L12 Rh₃Nb
functional: SCAN
heat of formation: -0.6 eV atom⁻¹

CuLaOS (space group P4/nmm)
functional: DFT (r2SCAN)
heat of formation: -2.3 eV atom⁻¹

Ga₃Rh (space group P4₂/mnm)
functional: revPBE
heat of formation: -0.4 eV atom⁻¹
experiment: formation enthalpy -179 kJ/mol (by direct synthesis calorimetry)

FeGa3 (space group P42/mnm)
functional: vdW-DF-cx
heat of formation: -0.2 eV atom⁻¹
experiment: formation enthalpy -99.2 kJ/mol (powder, 298 K, direct synthesis calorimetry)